Simulation summary

Crystal, Symmetry, Functional, Remark, Elastic constant C33 [GPa], Elastic constant C44 [GPa], Elastic constant C66 [GPa], lab value
bcc Fe, -, BLYP, -, 240, 72.6, 72.6, "C44 = 116 GPa (α, 298 K)"
naquite (FeSi), -, DFT-PBE, -, 384, 155, 155, "C44 = 139.2 GPa (single crystal, 6.5 K, ultrasonic pulse-echo)"
nickel silicide (Ni2Si), Pnma, BLYP, it relaxed far from the starting structure, 265, 53.6, 79.9, -
ferroelectric NaNO2, -, rev-vdW-DF2, -, 67.1, 13.5, 9.3, -
antifluorite Li2O, -, vdW-DF3-opt2, -, 210, 61.0, 61.0, "C44 = 59 GPa (300 K, inelastic neutron scattering)"
rock-salt MgS, -, HSEsol, -, 159, 58.6, 58.6, -
A15 Cr3Si, -, revPBE+D3, -, 544, 161, 161, "C44 = 128.7 GPa (single crystal, ultrasonic wave speeds)"
diamond-cubic Ge, Fd-3m, B3LYP, -, 114, 63.4, 63.4, "C44 = 68 GPa (single crystal, 298 K, adiabatic)"
CuSiO3·H2O, R-3, MS2, -, 169, 42.5, 42.1, -
cubic RbBH4, F-43m, r2SCANh, -, 34.4, 5.9, 5.9, -
lithium yttrium fluoride (LiYF4), I4_1/a, revPBE+D3, -, 151, 36.6, 23.2, "C33 = 156 GPa (tetragonal, single crystal, 298 K), C44 = 40.6 GPa (ultrasonic), C66 = 17.7 GPa (single crystal)"
manganese boride (MnB4), P2_1/c, vdW-DF2, -, 474, 210, 199, -
hexagonal CrH, P6_3/mmc, r2SCANh, -, 175, 78.0, 84.1, -
rock-salt SrSe, Fm-3m, revPBE, -, 82.9, 21.0, 21.0, -
triclinic CuWO4, -, r2SCAN+rVV10, -, 208, 80.4, 78.4, -
zircon-type YCrO4, -, r2SCANh, -, 332, 53.0, 16.9, -
L12 ScAl3, -, DFT-r2SCAN, -, 198, 81.1, 81.1, -
NaBrO3, P2_13, r2SCAN+rVV10, -, 70.7, 17.6, 17.6, "C44 = 16.5 GPa (77 K, ultrasonic pulse superposition)"
CuSe3Br, Pmna, revPBE+D3, -, 77.0, 20.0, 15.7, -
Na3Li(SO4)2·6H2O, R3c, r2SCAN+D4, -, 60.6, 15.0, 17.4, -
hcp Er, -, OFR2, -, 92.9, 30.4, 31.4, "C33 = 85.5 GPa (hcp, single crystal, 298 K, adiabatic), C44 = 27.53 GPa (hcp, 300 K)"
filled skutterudite LaRu4P12, -, LAK, -, 286, 111, 111, -
w-InN, -, DFT-r2SCAN, -, 227, 50.8, 56.8, "InN (P63mc): C33 = 265 GPa (film, grazing-incidence inelastic x-ray scattering), C44 = 55 GPa (film, grazing-incidence inelastic x-ray scattering), C66 = 58 GPa (film, grazing-incidence inelastic x-ray scattering)"
CsCl-type LaAg, -, r2SCAN+rVV10, -, 74.0, 23.6, 23.6, "C44 = 20.9 GPa (270 K, elastic constant measurement)"
rock-salt NaF, Fm-3m, DFT (LDA), -, 134, 29.1, 29.1, C44 = 28.1 GPa (295 K)
BaV6O11, P63/mmc, revPBE+D3, -, 285, 91.3, 94.6, -
beta-LiGaO2, -, AM05, -, 150, 49.6, 51.2, -
auricupride (Cu3Au), -, revPBE+D3, -, 227, 95.8, 95.8, C44 = 66.3 GPa (single crystal)
spinel Sn3N4, Fd-3m, DFT-PBE, -, 242, 124, 124, -
jadarite NaLiHSiB3O8, -, optB88-vdW, -, 130, 34.5, 29.9, -
BiCuOSe, P4/nmm, B3LYP, -, 99.4, 5.7, 38.0, -
rock-salt TiC, Fm-3m, DFT-HSE06, -, 556, 205, 205, C44 = 175 GPa